Simulation summary

Formula & Space group & Case & Functional & Remark & Result & lab value \\
\hline
C$_{3}$Ge$_{2}$Sn$_{2}$V$_{3}$ & P3m1 & - & MACE-MPA-0 (machine-learned potential) & - & second-order elastic constant C$_{44}$ 18.79 GPa; polycrystalline Poisson's ratio ν (Hill average) 0.395; polycrystalline longitudinal elastic wave velocity v$_{l}$ 4.588 km s⁻¹; speed of sound (shear waves, polycrystal) 1.909 km s⁻¹; Debye temperature from elastic constants 252.7 K & - \\
SSe$_{5}$Sn$_{3}$ & R3 & - & PET-OMAD-S+D3(BJ) (machine-learned potential) & - & second-order elastic constant C$_{44}$ 15.97 GPa; polycrystalline Poisson's ratio ν (Hill average) 0.303 & - \\
sodium tetrafluoroscandate & R-3m & - & SevenNet-0 (machine-learned potential) & - & second-order elastic constant C$_{44}$ 33.43 GPa; polycrystalline Poisson's ratio ν (Hill average) 0.300; polycrystalline longitudinal elastic wave velocity v$_{l}$ 5.593 km s⁻¹; speed of sound (shear waves, polycrystal) 2.988 km s⁻¹; Debye temperature from elastic constants 425.9 K & - \\
N$_{5}$Sc$_{3}$Y$_{2}$ & I4/mmm & - & PET-OMAD-S (machine-learned potential) & - & second-order elastic constant C$_{44}$ 137.7 GPa; polycrystalline Poisson's ratio ν (Hill average) 0.185; polycrystalline longitudinal elastic wave velocity v$_{l}$ 8.533 km s⁻¹; speed of sound (shear waves, polycrystal) 5.306 km s⁻¹; Debye temperature from elastic constants 750.4 K & - \\
B2 ruthenium monoaluminide & Pm-3m & - & r2SCAN & - & second-order elastic constant C$_{44}$ 137.2 GPa; polycrystalline Poisson's ratio ν (Hill average) 0.275; polycrystalline longitudinal elastic wave velocity v$_{l}$ 6.914 km s⁻¹; speed of sound (shear waves, polycrystal) 3.853 km s⁻¹; Debye temperature from elastic constants 539.1 K & Poisson's ratio 0.28 (polycrystal, experimental column of Table 8) \\
GeMn$_{2}$O$_{6}$Zr & R3 & - & MACE-MPA-0 (machine-learned potential) & - & second-order elastic constant C$_{44}$ 67.89 GPa; polycrystalline Poisson's ratio ν (Hill average) 0.320; polycrystalline longitudinal elastic wave velocity v$_{l}$ 7.069 km s⁻¹; speed of sound (shear waves, polycrystal) 3.636 km s⁻¹; Debye temperature from elastic constants 531.8 K & - \\
CN$_{2}$Nb$_{3}$ & P-3m1 & - & PET-MAD-S 1.6 (machine-learned potential) & - & second-order elastic constant C$_{44}$ 131.2 GPa & - \\
CdGeIn$_{2}$O$_{6}$ & P-6m2 & - & MACE-MPA-0 (machine-learned potential) & - & second-order elastic constant C$_{44}$ 34.61 GPa; polycrystalline Poisson's ratio ν (Hill average) 0.348; polycrystalline longitudinal elastic wave velocity v$_{l}$ 4.381 km s⁻¹; speed of sound (shear waves, polycrystal) 2.115 km s⁻¹; Debye temperature from elastic constants 295.0 K & - \\
GaInP$_{2}$ & P-4m2 & - & GFN1-xTB (tight binding) & - & second-order elastic constant C$_{44}$ 40.60 GPa; polycrystalline Poisson's ratio ν (Hill average) 0.312; Vickers hardness (empirical model) 4.673 GPa; polycrystalline longitudinal elastic wave velocity v$_{l}$ 5.169 km s⁻¹; speed of sound (shear waves, polycrystal) 2.700 km s⁻¹; Debye temperature from elastic constants 311.3 K & - \\
NbIr3 & Pm-3m & - & PBE & - & second-order elastic constant C$_{44}$ 248.7 GPa; polycrystalline Poisson's ratio ν (Hill average) 0.242; polycrystalline longitudinal elastic wave velocity v$_{l}$ 5.639 km s⁻¹; speed of sound (shear waves, polycrystal) 3.289 km s⁻¹; Debye temperature from elastic constants 439.6 K & - \\
β-BaCu$_{2}$S$_{2}$ & - & - & PET-OMat-S (machine-learned potential) & - & second-order elastic constant C$_{44}$ 30.22 GPa; polycrystalline Poisson's ratio ν (Hill average) 0.299; polycrystalline longitudinal elastic wave velocity v$_{l}$ 4.460 km s⁻¹; speed of sound (shear waves, polycrystal) 2.386 km s⁻¹; Debye temperature from elastic constants 295.5 K & - \\
Al$_{5}$B$_{2}$P$_{7}$ & R3m & - & PET-OMAD-S (machine-learned potential) & - & second-order elastic constant C$_{44}$ 44.03 GPa; polycrystalline Poisson's ratio ν (Hill average) 0.280; Vickers hardness (empirical model) 7.379 GPa; polycrystalline longitudinal elastic wave velocity v$_{l}$ 8.026 km s⁻¹; speed of sound (shear waves, polycrystal) 4.439 km s⁻¹; Debye temperature from elastic constants 563.4 K & - \\
PtCoNiSi6 & P3m1 & - & SevenNet-0 (machine-learned potential) & - & second-order elastic constant C$_{44}$ 15.37 GPa & - \\
potassium trifluorostannate(II) & Pm-3m & - & PBEsol & - & second-order elastic constant C$_{44}$ 6.45 GPa; polycrystalline Poisson's ratio ν (Hill average) 0.360; polycrystalline longitudinal elastic wave velocity v$_{l}$ 4.190 km s⁻¹; speed of sound (shear waves, polycrystal) 1.961 km s⁻¹; Debye temperature from elastic constants 241.6 K & - \\
AlHf & P4/mmm & using the TiAl cell parameters & PET-MAD-S 1.6 (machine-learned potential) & - & second-order elastic constant C$_{44}$ 151.0 GPa; polycrystalline Poisson's ratio ν (Hill average) 0.265; polycrystalline longitudinal elastic wave velocity v$_{l}$ 5.317 km s⁻¹; speed of sound (shear waves, polycrystal) 3.007 km s⁻¹; Debye temperature from elastic constants 394.3 K & - \\
LiNbSe3 & P4mm & - & MACE-MPA-0 (machine-learned potential) & - & second-order elastic constant C$_{44}$ 2.91 GPa & - \\
CdPb$_{2}$S$_{3}$ & P-3m1 & - & PET-MAD-S 1.6 (machine-learned potential) & - & second-order elastic constant C$_{44}$ 35.63 GPa & - \\
GaN$_{3}$Sc$_{2}$ & P-3m1 & - & PET-MAD-S 1.6+D3(BJ) (machine-learned potential) & - & second-order elastic constant C$_{44}$ 111.6 GPa; polycrystalline Poisson's ratio ν (Hill average) 0.257; polycrystalline longitudinal elastic wave velocity v$_{l}$ 8.675 km s⁻¹; speed of sound (shear waves, polycrystal) 4.959 km s⁻¹; Debye temperature from elastic constants 748.9 K & - \\
Co$_{5}$Pd$_{3}$ & P-6m2 & - & MEAM (force field) & - & second-order elastic constant C$_{44}$ 60.21 GPa; polycrystalline Poisson's ratio ν (Hill average) 0.339; polycrystalline longitudinal elastic wave velocity v$_{l}$ 5.515 km s⁻¹; speed of sound (shear waves, polycrystal) 2.720 km s⁻¹; Debye temperature from elastic constants 390.7 K & - \\
Pb$_{2}$SeTe$_{2}$Zn & P3m1 & P = 3 GPa & LDA & - & second-order elastic constant C$_{44}$ 29.62 GPa; polycrystalline Poisson's ratio ν (Hill average) 0.393; polycrystalline longitudinal elastic wave velocity v$_{l}$ 3.189 km s⁻¹; speed of sound (shear waves, polycrystal) 1.337 km s⁻¹; Debye temperature from elastic constants 152.1 K & - \\
BaTi2SnO6 & P4/mmm & - & MACE-MPA-0+D3(BJ) (machine-learned potential) & - & second-order elastic constant C$_{44}$ 98.94 GPa & - \\
HfS$_{10}$Zr$_{4}$ & I4/m & - & SevenNet-0 (machine-learned potential) & - & second-order elastic constant C$_{44}$ 16.28 GPa & - \\
CuMnSe$_{2}$ & P3m1 & - & PET-OMat-S (machine-learned potential) & - & second-order elastic constant C$_{44}$ 2.66 GPa; polycrystalline Poisson's ratio ν (Hill average) 0.442; polycrystalline longitudinal elastic wave velocity v$_{l}$ 3.671 km s⁻¹; speed of sound (shear waves, polycrystal) 1.181 km s⁻¹; Debye temperature from elastic constants 142.0 K & - \\
Cd$_{5}$HgTe$_{6}$ & P3m1 & - & Stillinger-Weber (force field) & - & second-order elastic constant C$_{44}$ 17.18 GPa; polycrystalline Poisson's ratio ν (Hill average) 0.306; polycrystalline longitudinal elastic wave velocity v$_{l}$ 3.299 km s⁻¹; speed of sound (shear waves, polycrystal) 1.743 km s⁻¹; Debye temperature from elastic constants 179.2 K & - \\
CoCu$_{2}$Ni & P3m1 & - & PET-OMat-S (machine-learned potential) & - & second-order elastic constant C$_{44}$ 50.83 GPa; polycrystalline Poisson's ratio ν (Hill average) 0.328; polycrystalline longitudinal elastic wave velocity v$_{l}$ 5.320 km s⁻¹; speed of sound (shear waves, polycrystal) 2.694 km s⁻¹; Debye temperature from elastic constants 400.6 K & - \\
Li$_{2}$O$_{6}$SbTa & P4/m & - & SevenNet-l3i5 (machine-learned potential) & - & second-order elastic constant C$_{44}$ 69.62 GPa & - \\
palladium monoselenide & Fm-3m & - & PBE & - & second-order elastic constant C$_{44}$ 10.59 GPa; polycrystalline Poisson's ratio ν (Hill average) 0.383 & - \\
CuAu-ordered GaInSb$_{2}$ & P-4m2 & - & PET-OMAD-S+D3(BJ) (machine-learned potential) & - & second-order elastic constant C$_{44}$ 31.01 GPa; polycrystalline Poisson's ratio ν (Hill average) 0.300; Vickers hardness (empirical model) 3.521 GPa; polycrystalline longitudinal elastic wave velocity v$_{l}$ 3.734 km s⁻¹; speed of sound (shear waves, polycrystal) 1.995 km s⁻¹; Debye temperature from elastic constants 212.7 K & - \\
InN$_{3}$Sc$_{2}$ & P-3m1 & - & SevenNet-0 (machine-learned potential) & - & second-order elastic constant C$_{44}$ 74.71 GPa & - \\
B1 zirconium(III) nitride & - & - & PW91 & - & second-order elastic constant C$_{44}$ 122.6 GPa; polycrystalline Poisson's ratio ν (Hill average) 0.247; polycrystalline longitudinal elastic wave velocity v$_{l}$ 7.975 km s⁻¹; speed of sound (shear waves, polycrystal) 4.620 km s⁻¹; Debye temperature from elastic constants 663.3 K & C44 138 GPa (295 K, neutron scattering), Poisson's ratio 0.25, Debye temperature 515 K (B1, calorimetric, computed per mole of metal atoms, not per mole of all atoms, low-temperature specific heat) \\
NiCuAl & P3m1 & - & EAM (force field) & doubtful: it relaxed to a cell whose proportions differ from the given one's by over 8% & second-order elastic constant C$_{44}$ 20.82 GPa & - \\
Ru$_{3}$W & Pm-3m & - & PBE & - & second-order elastic constant C$_{44}$ 227.6 GPa; polycrystalline Poisson's ratio ν (Hill average) 0.272; polycrystalline longitudinal elastic wave velocity v$_{l}$ 6.205 km s⁻¹; speed of sound (shear waves, polycrystal) 3.470 km s⁻¹; Debye temperature from elastic constants 472.6 K & - \\